First-principles data

With GFN1-xTB (tight binding), we obtain for PbSi<sub>4</sub>C<sub>3</sub>Ge<sub>2</sub> [P3m1] a volume of 16.1 Å³ per atom. With EAM (force field), we obtain for TaCo [P-6m2] a volume of 13.9 Å³ per atom. Calculations on Au5Sn [R32] with DFT-LDA yield a volume of 17.4 Å³ per atom. In experiments on it, the volume is 17.88 Å³/atom (diffraction). Calculations on SrAu<sub>2</sub> [P6/mmm] with GGA-PBE yield a volume of 26.2 Å³ per atom. As measured, SrAu2 (Imma) has a volume of 24.15 Å³/atom (diffraction).